We ran DFT-r2SCAN on Pa2AlC (P63/mmc) and found that its volume is 20 Å³ per atom.

We ran DFT-r2SCAN on GaAl3B5 (P-6m2) and found that its volume is 10 Å³ per atom.

When LiCu3AlSbO6 (C2/c) is calculated with DFT-r2SCAN, the volume is 11 Å³ per atom.

We ran DFT-r2SCAN on VNi12CuZn2 (P4/mmm) and found that its volume is 11 Å³ per atom.

We ran DFT-PBEsol on Ac3Cu4Si4 (Immm) and found that its volume is 20 Å³ per atom.

When BeGaAlO4 (Pnma) is calculated with DFT-PBEsol, the volume is 9 Å³ per atom.

When In32GaBi31O (Pm) is calculated with r2SCAN+rVV10, the volume is 30 Å³ per atom.

We ran DFT-r2SCAN on BaAg2GeS4 (I222) and found that its volume is 24 Å³ per atom. Measurements on BaAg2GeS4 (I-42m) find a volume of 23.36 Å³/atom (diffraction).

We ran r2SCAN+rVV10 on SiN2 (Pa-3) and found that its volume is 7 Å³ per atom.

When BiAsO3 (P-1) is calculated with DFT-r2SCAN, the volume is 16 Å³ per atom.

When KLa3Te4 (I4/mmm) is calculated with r2SCAN+rVV10, the volume is 35 Å³ per atom.

We ran HSEsol on Mg8Zn3GaSe12 (Cm) and found that its volume is 25 Å³ per atom.

When zirconium diantimonide (ZrSb2) (P4/nmm) is calculated with DFT-r2SCAN, the volume is 25 Å³ per atom. Measurements on ZrSb2 (Pnnm) find a volume of 24.13 Å³/atom (diffraction).

We ran DFT-r2SCAN on NiTaWO6 (P42nm) and found that its volume is 11 Å³ per atom.

When La4Ni3 (I-43d) is calculated with DFT-PBEsol, the volume is 24 Å³ per atom.

We ran r2SCAN+rVV10 on CdVO3Cl (Pnma) and found that its volume is 15 Å³ per atom.

When silicon dioxide (SiO2) (P-1) is calculated with r2SCAN+rVV10, the volume is 17 Å³ per atom. In the lab, SiO2 (P3221) shows a volume of 12.57 Å³/atom (diffraction).

We ran r2SCAN+rVV10 on Sr2BeSb2 (Ibam) and found that its volume is 30 Å³ per atom.

When SrTi(BO3)2 (R-3) is calculated with r2SCAN+rVV10, the volume is 11 Å³ per atom.

When NaLa12Sn2VO24 (R3) is calculated with DFT-r2SCAN, the volume is 17 Å³ per atom.

We ran r2SCAN+rVV10 on stannous oxide (SnO) (P4/ncc) and found that its volume is 21 Å³ per atom. As measured, SnO (P4/nmm) has a volume of 18.13 Å³/atom (296 K, diffraction).

We ran r2SCAN+rVV10 on ordered Mg0.25Cd0.75Te (I-42m) and found that its volume is 34 Å³ per atom.

When CsHf4Si6Te2 (Cmmm) is calculated with r2SCAN+rVV10, the volume is 21 Å³ per atom.

When K4Ba10CuNb15O50 (P2/m) is calculated with DFT-r2SCAN, the volume is 15 Å³ per atom.

When Cs15AgPd8I16Cl32 (Cm) is calculated with HSEsol, the volume is 33 Å³ per atom.

We ran DFT-r2SCAN on Mn2Co5Si12 (I4/mmm) and found that its volume is 12 Å³ per atom.

We ran DFT-r2SCAN on Ti2BiO (Cmmm) and found that its volume is 20 Å³ per atom.

When TiCuSn (P63mc) is calculated with DFT-r2SCAN, the volume is 17 Å³ per atom.

When CsTaN2 (I-42d) is calculated with r2SCAN+rVV10, the volume is 21 Å³ per atom.

When ZnAlSbTe (R3m) is calculated with r2SCAN+rVV10, the volume is 29 Å³ per atom.

When Sr4Ta2O9 (P-3c1) is calculated with DFT-r2SCAN, the volume is 15 Å³ per atom.

When low-temperature monoclinic BaBiO3 (P21/c) is calculated with r2SCAN+U, the volume is 17 Å³ per atom. Experimentally, it has a volume of 16.36 Å³/atom (diffraction).